Calculated properties

Compound, Space group, Case, Method, Remark, Result, expt.
LiAsWO6, "Imma, #74", -, PBEsol, -, cell volume per atom 13.3 Å³/atom, -
InBN2, P-6m2, -, LDA, -, softest optical mode frequency at q = 0 (negative if unstable) -290.6 1/cm, -
Pb2MgS2Se, "P-3m1, #164", -, PET-OMat-S (machine-learned potential), -, C44 40.64 GPa, -
GdRhB2, "Pnma, #62", -, PBE+U, -, magnetic moment 1.75 μ_B/atom, -
RhCo2Ni, "Pmm2, #25", -, PBE, -, lattice constant a 2.596 Å; unit-cell parameter b 4.135 Å; unit-cell parameter c 4.424 Å; theoretical density 9.774 g cm⁻³; mean distance to the closest neighbouring atom 2.518 Å; distance from cobalt to the closest atom in its first coordination shell 2.495 Å, -
BaSc2TiO6, R32, at 2.5 GPa, rigid-ion Morse (force field), -, cell volume per atom 13.0 Å³/atom, -
InAuSb2, "P3m1, #156", -, LDA, -, cell volume per atom 30.0 Å³/atom, -
PbSn4S5, "I4/mmm, #139", -1% strain applied along the [001] axis, PBEsol, doubtful: the gap is so narrow that the bands may be crossed or inverted, computed minimum direct energy gap 0.091 eV, -
AgAs, "P63/mmc, #194", -, PET-OMAD-S (machine-learned potential), -, cell volume per atom 19.3 Å³/atom, -
G-phase Hf6Co7Al16, -, -, PBE, -, cell volume per atom 14.8 Å³/atom, -
Bi4AsO4Br, C2/m, -, PBEsol, -, cell volume per atom 19.6 Å³/atom, -
CsCl-type InRh, -, -, PBEsol, -, theoretical density 11.13 g cm⁻³; mean distance to the closest neighbouring atom 2.763 Å; lattice constant a 3.190 Å; mean distance d_avg of the 8 nearest atoms from the In site 2.763 Å, a = 3.196 Å
tetradymite-type Sb2SeTe2, -, -, rev-vdW-DF2, -, cell volume per atom 31.9 Å³/atom, "volume = 30.32 Å³/atom (302 K, diffraction)"
B2AlP2As, "P3m1, #156", -, PBE, -, computed E_gap 0.58 eV, -
Si3Ge2Sn, "P3m1, #156", -, PBEsol, -, lattice constant a 4.016 Å; unit-cell parameter c 9.905 Å; theoretical density 4.180 g cm⁻³; mean distance to the closest neighbouring atom 2.427 Å, -
zinc-blende SiGe, F-43m, "+1.5% biaxial strain in the (001) plane, other dimensions held", PBE, -, elastic strain energy 5.259 meV/atom; average in-plane stress (σxx + σyy)/2 (tensile > 0) 2.462 GPa, -